Task: estimate the PBEsol+DMFT result for PdGa2Br4Cl2 (space group I4/mmm).
Answer: calculated energy band gap 0.21 eV

Q: What does HSEsol+SOC give for TlSe-type InGaSe2 (space group I4/mcm)?
A: The calculated energy band gap is 0.00 eV.

Task: estimate the DD-r2SCANH result for rhombohedral COS (space group R3m, rhombohedral) (+2% (10-10) biaxial strain, out-of-plane dimension fixed).
Answer: calculated energy band gap 8.75 eV

Task: estimate the DFT-HSE06 result for AlBi2Se4 (space group R-3m).
Answer: calculated energy band gap 0.00 eV

Q: What does evGW0@r2SCAN give for SiC (space group P3m1) (+1% biaxial strain in the (11-20) plane)?
A: The calculated energy band gap is 2.66 eV.
Experimentally, unstrained SiC (6H, P63mc) has a band gap of 3.0 eV (UV-Vis-NIR transmission).

Q: What does AM05 give for FeGe2 (space group P4/mmm) (spins alternating (100) planes)?
A: The calculated energy band gap is 0.00 eV.
Experiment gives FeGe2 (I4/mcm) a band gap of 0 eV (metallic, no gap).

Task: estimate the HSE06+D3 result for monoclinic GeF4 (space group C2/c, monoclinic).
Answer: calculated energy band gap 8.31 eV

Task: estimate the GW (G0W0 from LDA) result for rhombohedral KNbO3 (space group R3m) (+2% biaxial strain in the (10-10) plane).
Answer: calculated energy band gap 3.71 eV

Q: What does DFT-r2SCAN give for monoclinic Ti2Nb5 (space group C2/m, monoclinic) (lattice parameters set to Ti2Mo5 values)?
A: The calculated energy band gap is 0.00 eV.

Q: What does r2SCAN+rVV10 give for tetragonal Y2PdAu3Ga4 (space group P-4m2, tetragonal) (lattice parameters set to Y2PdCu3Ga4 values)?
A: The calculated energy band gap is 0.00 eV.

Task: estimate the HISS result for monoclinic WV3P4 (space group Pm, monoclinic).
Answer: calculated energy band gap 0.00 eV

Task: estimate the DD-RSH-CAM result for rhombohedral C5N4 (space group R3c, rhombohedral).
Answer: calculated energy band gap 9.68 eV

Q: What does DFT-PBEsol give for anti-Ruddlesden–Popper Ca4As2O (+0.75% biaxial strain parallel to (100))?
A: The calculated energy band gap is 1.11 eV.

Task: estimate the rev-vdW-DF2 result for Bi2Sb2STe5 (space group R3m) (-1% uniaxial strain along [11-20]).
Answer: calculated energy band gap 0.28 eV

Q: What does mBEEF give for hexagonal TaP (space group P-6m2, hexagonal)?
A: The calculated energy band gap is 0.00 eV.
In the lab, TaP (I41md) shows a band gap of 0 eV (metallic, no gap).

Q: What does DFT-HSE06 give for cubic TaPt3 (space group Pm-3m, cubic) (+2% (110) biaxial strain, out-of-plane dimension fixed)?
A: The calculated energy band gap is 0.00 eV.